compound & space group & case & functional & remark & result & expt. \\
\hline
tetragonal NiPd$_{2}$IrGe$_{2}$ & P-4m2 & - & PET-OMat-S (machine-learned potential) & - & formation energy per atom -0.39 eV atom⁻¹ & - \\
tetragonal CdP$_{2}$ & I4$_{1}$22 & - & GGA-PBEsol & - & D$_{calc}$ 4.459 g/cm^3; average nearest-neighbour interatomic distance 2.337 Å; lattice parameter a 7.659 Å; lattice constant c 4.427 Å; mean bond length at the P site for 4-fold coordination 2.402 Å & a = 7.683, c = 4.46 Å (X-ray diffraction); CdP2 (tetragonal): density 4.19 g/cm³ \\
rhombohedral Sn$_{3}$Bi$_{4}$GeO$_{14}$ & R-3m & - & SevenNet-l3i5+D3(BJ) (machine-learned potential) & - & Hill-averaged shear modulus G$_{H}$ 67.74 GPa; polycrystalline Young's modulus (Hill) 179.9 GPa; maximum zone-centre phonon frequency ω$_{max}$ of the modelled cell 695.4 cm-1; Poisson's ratio (Voigt–Reuss–Hill average) 0.328; longitudinal sound velocity v$_{l}$ (polycrystalline) 5.621 km/s; polycrystalline shear wave velocity 2.844 km/s & - \\
trigonal Sn$_{2}$AuNi (11-20) & P-3m1 & 8.3-Å-thick slab & GGA-PBEsol & - & mean density of states in a window of roughly ±0.2 eV centred on E$_{F}$ 0.725 states/eV per atom & - \\
Al2O3 & R3m & (11-20) surface, 4.5 Å film & HSE & - & computed E$_{g}$ 4.56 eV & bulk Al2O3 (corundum (alpha), R-3c): optical gap 8.8 eV (300 K, optical spectroscopy) \\
AlAs & - & film, in (110) orientation,, about 12 Å thick, with antimony in place of the outermost arsenic & HSE06@PBE & - & CBM depth below vacuum 4.00 eV & - \\
rhombohedral WS$_{2}$ & - & two-dimensional crystal, 2-layer & GLLB-SC & - & computed E$_{g}$ 1.98 eV & WS2 (R3m): optical gap 1.95 eV (film, 1 layer, 295 K, micro-photoluminescence peak) \\
rhombohedral Zn$_{2}$CdMg$_{2}$O$_{5}$ & R3m & manganese incorporated on the zinc sublattice (MnZn) (site 1 of 2), 16.7% Mn doping & GGA-PBE & - & lattice parameter a 3.324 Å; lattice constant c 41.39 Å; mean distance between the dopant and its 4 nearest neighbours 2.025 Å; lattice volume change on a per-atom basis 0.387 % & - \\
trigonal TiHf$_{2}$C$_{3}$ & P-3m1 & manganese incorporated on the titanium sublattice (MnTi), 1 out of 4 & r2SCAN+rVV10 & - & mean density of states in a window of roughly ±0.4 eV centred on E$_{F}$ 0.124 states/eV per atom; spin polarization around the Fermi energy -5.16 %; M$_{tot}$ per cell 2.818 Bohr magnetons; maximum local spin moment 2.890 Bohr magnetons & - \\
trigonal ZnLi$_{2}$Si$_{3}$ (11-20) & P3m1 & 6.1-Å-thick slab & GGA-PBEsol & - & mean density of states in a window of roughly ±0.2 eV centred on E$_{F}$ 0.361 states/eV per atom & - \\
Al6Te2SSe3 & - & Sb substituting for Se (site 2 of 2) in a sheet, 1 in 9 & GGA-PBEsol & - & energy of substitution 2.38 eV & - \\
ZrTiTe2P & - & sheet & GGA-PBE & - & mean density of states in a window of roughly ±0.4 eV centred on E$_{F}$ 0.439 states/eV per atom & - \\
trigonal AlGaInN$_{3}$ & P3m1 & - & PET-OMat-S (machine-learned potential) & - & compression modulus 152 GPa & - \\
ThSiO4 & - & (110) film, about 13 Å thick, with Se for the outermost O & GGA-PBEsol & - & ionization potential 5.47 eV & - \\
Bi$_{2}$Sb$_{2}$SeTe$_{5}$ & - & tin incorporated on the antimony sublattice (SnSb) (next to 1 Se and 5 Te) in a sheet, 1 out of 4 & PW91 & doubtful & workfunction 4.82 eV & - \\
PtCu3 & Pmmm & - & MEAM (force field) & - & V/N 12.7 Å³/atom & - \\